First-principles data

Calculations on rhodochrosite (CMnO3) with optB88-vdW yield a formation enthalpy of -1.6 eV/atom. When CMnO3 (R-3c) is measured, the formation enthalpy is -894.1 kJ/mol (rhodochrosite, 298.15 K). Calculations on full-Heusler Co2FeGa with rVV10 yield a formation enthalpy of -0.2 eV/atom. Measurements on it find a formation enthalpy of -103 kJ/mol (give or take 0.027, at 298 K, by direct synthesis calorimetry). Calculations on CdSc2S4 (Fd-3m) (on the r2SCAN structure) with evGW0 yield a computed energy band gap of 2.7 eV. Experimentally, it has a band gap of 2.3 eV (spinel). With MS2, we obtain for D022 Pt3V (I4/mmm) a volume per atom of 14 Å3/atom. When it is measured, the volume is 14.58 Å³/atom (diffraction). Calculations on perovskite F3MnNa with revPBE+D3 yield a computed energy band gap of 2.6 eV. With CAM-B3LYP, we obtain for Cu4O3 (I41/amd) (on the r2SCAN structure) a computed minimum direct band gap of 5.70 eV. As measured, Cu4O3 (paramelaconite, I41/amd) has a smallest direct gap of 1.37 eV (film, 300 K, UV-Vis-NIR transmission and reflectance). With DFT-HSE06, we obtain for MnP-type NiSi (Pnma) a lattice parameter a of 5.100 Å, a cell parameter along the b axis of 3.352 Å and a unit cell dimension c of 5.516 Å. In the lab, it shows a = 5.173, b = 3.338, c = 5.605 Å (diffraction, on the paper's own axes). Calculations on wolframite InO4Ta (P2/c) (using the r²SCAN-relaxed structure) with G₀W₀@r²SCAN, plus r²SCAN's shift by spin-orbit coupling yield a computed minimum direct band gap of 5.90 eV. Calculations on Co3Lu (R-3m) with DFT-r2SCAN yield a volume per atom of 14 Å3/atom. With TASK, we obtain for scheelite-type O4SrW (using the r²SCAN-relaxed structure) a computed minimum direct band gap of 5.53 eV. With vdW-DF-cx, we obtain for wolframite-type FeO4W a spin magnetic moment μ_S on the iron atom of 3.26 μ_B. In the lab, it shows an ordered moment of 4.75 μB (for Fe, at 30 K, by neutron diffraction, on a powder). Calculations on zero-dimensional perovskite Br6Cs4Pb (R-3c) with DFT-r2SCAN yield a lattice parameter a of 13.834 Å and a unit cell dimension c of 17.432 Å. When it is measured, a = 13.695, c = 17.303 Å (single crystal, single-crystal X-ray diffraction).